Computed values

1. NaLi2Sb (Fm-3m): SevenNet-l3i5 (machine-learned potential) average volume per atom 20.0 Å³ per atom
2. SnSe2 (I-42d): DFT-r2SCAN average volume per atom 32.5 Å³ per atom [measured: SnSe2 (P-3m1): volume = 25.73 Å³/atom (diffraction)]
3. CuPt-ordered InGaP2, +3% biaxial strain in the (10-10) plane: PET-OMat-S+D3(BJ) (machine-learned potential) average volume per atom 23.8 Å³ per atom
4. Cd4Zn3S5Te2 (R3m), +0.5% biaxial strain in the (0001) plane: DFT-PBEsol average volume per atom 24.8 Å³ per atom